SevenNet-l3i5 (machine-learned potential) run on gadolinium niobate (GdNbO4) in I4_1/a, (001) face, 8.3 Å thick film finished: surface formation energy = 0.7 J/m2
DFT-LDA run on Sc4AlInSi4 in P4/m finished: DOS within ~0.4 eV of E_F = 0.385 states/eV per atom
r2SCANh run on NaNpCO5 in Pmn2_1, neutral oxygen vacancy (site 4 of 4), cell size N_atoms = 32 (remark: doubtful) finished: calculated largest energy gap near the Fermi level = 3.080 eV
GGA-PBEsol run on Cs2SeF4Cl2 in I4/m finished: lowest optical phonon frequency at Γ (imaginary shown as negative) = 18.03 1/cm
GW (G0W0@r2SCAN) run on Bi2Te3 in R3m, sheet, 2 layers finished: calculated electronic band gap = 1.1 eV [observed: Bi2Te3 (rhombohedral tetradymite, R-3m): band gap 0.14 eV (film, 10 layers, 300 K, ARPES)]
rev-vdW-DF2 run on Ti2CSb(11-20) slab in R-3m, 9.6 Å thick film finished: DOS within ~0.2 eV of E_F = 0.713 states/eV per atom
HSE run on Li2In2SiS6 in Cc, neutral indium-on-lithium antisite defect (site 2 of 2), cell size N_atoms = 44 finished: average outward movement of the atoms coordinating the defect site = 0.291 Å, largest atomic shift in the host crystal = 0.523 Å
r²SCAN run on BaIr2PdGa4(11-20) slab in R-3m, 10.6 Å thick film finished: surface formation energy = 1.1 J/m2
r2SCAN+SOC run on Y2PtGa8 in P4/mmm, neutral platinum vacancy, cell size N_atoms = 44 finished: DOS within ~0.4 eV of E_F = 0.340 states/eV per atom
HSE run on Cs2BaCd2Se4 in C2/m, antimony substituting for selenium (3-fold site), sublattice concentration 1/12 finished: calculated largest energy gap near the Fermi level = 1.291 eV, calculated E_gap (HOMO-LUMO) = 0.895 eV, M_tot per cell = 1 μB, maximum site-projected spin moment = 0.399 μB
RPA@r2SCAN run on AsP3 in P-1 finished: mixing enthalpy (reference states: P and As, both in space group Cmce) = 20.29 meV per atom
HISS run on InBiTe in Pnma finished: calculated electronic band gap = 1.2 eV
GGA-PBEsol run on Cr3Si-type Ti3Pt, arsenic substituting for titanium, sublattice concentration 1/24 finished: DOS within ~0.4 eV of E_F = 1.126 states/eV per atom
HSE run on NbMoSi in P-62m (remark: doubtful: it includes the strain energy of another functional's geometry) finished: E_form = -0.6 eV atom⁻¹
GGA-PBEsol run on tantalum disilicide (TaSi2) in P3_112, tungsten substituting for silicon, sublattice concentration 1/18 finished: energy of substitution = 2.7 eV
HSE run on Y4ZnSe3 in I4/mmm, neutral selenium vacancy (site 1 of 2), 32-atom supercell, referenced to the pure elements (remark: doubtful: it includes the strain energy of another functional's geometry) finished: energy of formation = 4.5 eV
HSE run on Ba2SnTe3 in C2/c, (001) surface, 9.0 Å film finished: valence band maximum below the vacuum level = 4.2 eV
r2SCAN+SOC run on Ba3Mg2In7 in C2/m, neutral indium vacancy (7-fold site), 36-atom supercell, referenced to the pure elements (remark: doubtful: it includes the strain energy of another functional's geometry) finished: energy of formation = 1.1 eV
GGA-PBEsol run on NiGeP3(010) slab in Cc, 15.8 Å thick film finished: surface formation energy = 0.9 J/m2
TM run on Ba3NiO4 in R-3c, As substituting for O (next to 1 Ni), 1 in 16 finished: M_tot per cell = 7 μB, maximum site-projected spin moment = 1.355 μB
HSE run on Y5Rh2Pt in Fmmm, neutral yttrium vacancy (4-fold site), 32-atom supercell, referenced to the pure elements (remark: doubtful: it includes the strain energy of another functional's geometry) finished: energy of formation = 1.4 eV
HSE run on Co3Se4O10Cl2 in C2/m finished: calculated largest energy gap near the Fermi level = 3.913 eV, calculated E_gap (HOMO-LUMO) = 3.913 eV, maximum site-projected spin moment = 2.728 μB
DFT-LDA run on HfZrTiTe6 in Cm, nanosheet, 2-layer-thick film finished: DOS within ~0.2 eV of E_F = 0.342 states/eV per atom
GGA-PBEsol run on CoFe(010) slab in Cmme, 4.0 Å thick film finished: work function = 5.0 eV